Simulation summary

WTi<sub>2</sub>VO<sub>8</sub> (space group C222), +1.2% uniaxial strain parallel to [010] by SCAN → mean density of states in a window of roughly ±0.4 eV centred on E<sub>F</sub> 0.351 states/eV per atom, spin polarization near the Fermi level 60.09 %, maximum spin magnetic moment on a single atom 1.970 μB
Ag<sub>2</sub>CuAl<sub>9</sub> (space group P4/mmm), +2.4% biaxial strain in (001), no Poisson relaxation by DFT (PBEsol) → mean density of states in a window of roughly ±0.4 eV centred on E<sub>F</sub> 0.369 states/eV per atom, energy difference ΔE with respect to the unstrained lattice 11.79 meV per atom, mean in-plane stress (negative in compression) 4.449 GPa
TiPb<sub>2</sub>TaO<sub>6</sub> (space group Fm-3m) by rSCAN (remark: doubtful: it includes the strain energy of another functional's geometry) → formation enthalpy -2.46 eV per atom
MgZn<sub>3</sub>O<sub>4</sub> (space group P3m1), +2.4% biaxial strain in (11-20), no Poisson relaxation by DFT (PBEsol) (remark: without LO-TO splitting) → maximum zone-center phonon frequency (no LO-TO splitting) 553 cm-1
LaFe3Si2 (space group P6/mmm), spins ferromagnetic by DFT (LDA) (remark: doubtful: it includes the strain energy of another functional's geometry) → formation enthalpy -0.48 eV per atom
hexagonal graphite (C), under biaxial strain of +2% in the (0001) plane by r2SCAN+rVV10 → average volume per atom 9.1 Å³/atom; vs observed: unstrained C (P63/mmc): volume 8.82 Å³/atom (diffraction)
SrBaH<sub>4</sub> (space group P4/mmm) by AM05 → calculated E<sub>g</sub>^dir 0.995 eV
TaNbN2 (space group Pc) by PET-OMAD-S (machine-learned potential) → G<sub>Hill</sub> 194.1 GPa, Young's modulus E in the Hill approximation 480.8 GPa, Poisson's ratio (Hill) 0.238, longitudinal acoustic velocity (polycrystalline average) 6.938 km/s, polycrystalline shear wave velocity 4.066 km/s, Debye temperature (elastic) 609.6 K
CaSrHf<sub>2</sub>O<sub>6</sub> (space group P4/mmm), external pressure of 3 GPa by DFT (PBE) (remark: without LO-TO splitting) → maximum zone-center phonon frequency (no LO-TO splitting) 825 cm-1
Zr2Co2PSb (space group R3m) by mBJ → calculated energy band gap 1.06 eV
Pb2SnTiO6 (space group P4/mmm) by PBE0 → calculated E<sub>g</sub>^dir 4.252 eV
Sc<sub>6</sub>AlN<sub>7</sub> (space group C2/m) by SevenNet-0 (machine-learned potential) → G<sub>Hill</sub> 106.6 GPa, Young's modulus E in the Hill approximation 270.6 GPa
TiNb<sub>3</sub>Al<sub>2</sub>C<sub>2</sub> (space group P3m1), under biaxial strain of +1.2% in the (0001) plane by DFT (PBEsol) → strain perpendicular to the (0001) plane -0.875 %
paraelectric LiNbO<sub>3</sub> by DFT (r2SCAN) → calculated energy band gap 2.98 eV; vs observed: LiNbO3 (R3c): band gap 4.0 eV (approximate value)
TaNb<sub>2</sub>CO<sub>2</sub> (space group Cm) by DFT (PBE) → mean density of states in a window of roughly ±0.2 eV centred on E<sub>F</sub> 0.513 states/eV per atom
YTaP<sub>2</sub>Cl<sub>2</sub> (space group R-3m) by PET-OMat-S (machine-learned potential) → B<sub>0</sub> 62 GPa
InGaSSe (space group R3m) by GW (G0W0@PBEsol) → calculated energy band gap 1.71 eV
InGaSeTe (space group R3m), -3% biaxial strain in the (0001) plane, other dimensions held by SevenNet-0+D3(BJ) (machine-learned potential) → energy difference ΔE with respect to the unstrained lattice 10.79 meV per atom, mean in-plane stress (negative in compression) -2.068 GPa
Si5C3 (space group P-43m) by DFT (LDA) → average volume per atom 12.1 Å³/atom
ZrCo6Ge4Si2 (space group P-6m2) by vdW-DF-cx → average volume per atom 12.7 Å³/atom
Sb<sub>2</sub>S<sub>3</sub> (space group R-3m), under biaxial strain of -1.5% in the (0001) plane by PBE+D3 (remark: doubtful: it includes the strain energy of another functional's geometry) → energy difference ΔE with respect to the unstrained lattice 9.006 meV per atom
CdPbTe<sub>2</sub> (space group P3m1) by DFT (PBE) → hole conductivity effective mass (directional harmonic mean) 0.805 m_e
LiPN2 (space group I-42d), -0.5% biaxial strain in the (001) plane by HSE06@PBE → calculated E<sub>g</sub>^dir 5.950 eV
ScSbSeTe<sub>2</sub> (space group P2<sub>1</sub>/m), -4.5% biaxial strain in (001), no Poisson relaxation by r2SCAN+D3(BJ) → hole conductivity effective mass (directional harmonic mean) 0.369 m_e, energy difference ΔE with respect to the unstrained lattice 40.21 meV per atom, mean in-plane stress (negative in compression) -5.205 GPa
Co<sub>2</sub>CuAl (space group P-6m2) by MS2 (remark: doubtful: it includes the strain energy of another functional's geometry) → formation enthalpy -0.09 eV per atom
CdZnSiTe<sub>4</sub> (space group Ama2) by DFT (PBEsol) → hole conductivity effective mass (directional harmonic mean) 0.271 m_e, energy per atom referenced to the I-4 atomic arrangement 8.051 meV per atom
PbSnSSe (space group Pmm2) by PET-OMat-S (machine-learned potential) (remark: without LO-TO splitting) → maximum zone-center phonon frequency (no LO-TO splitting) 158 cm-1
W<sub>6</sub>Mo (space group Fmmm), under biaxial strain of -2% in the (010) plane by DFT (PBE) → mean density of states in a window of roughly ±0.2 eV centred on E<sub>F</sub> 0.486 states/eV per atom, energy difference ΔE with respect to the unstrained lattice 23.14 meV per atom, mean in-plane stress (negative in compression) -11.73 GPa
ZrSiC2 (space group P3m1) by DFT (PBEsol) → crystal density 4.522 g/cc, mean nearest-neighbor separation 1.981 angstrom, a-axis lattice constant 3.295 angstrom, c 16.79 angstrom, mean bond length between the Zr site and its 4 nearest neighbours 2.138 angstrom
CsP2BiSe6 (space group P21) by PET-OMat-S (machine-learned potential) (remark: without LO-TO splitting) → maximum zone-center phonon frequency (no LO-TO splitting) 486 cm-1
Ga3P2As (space group Imm2) by GFN1-xTB (tight binding) → Debye temperature (elastic) 337.6 K
Sn<sub>4</sub>S<sub>5</sub>Se<sub>3</sub> (space group Cm), under biaxial strain of -3% in the (100) plane by DFT (PBEsol) → energy difference ΔE with respect to the unstrained lattice 10.67 meV per atom, mean in-plane stress (negative in compression) -2.462 GPa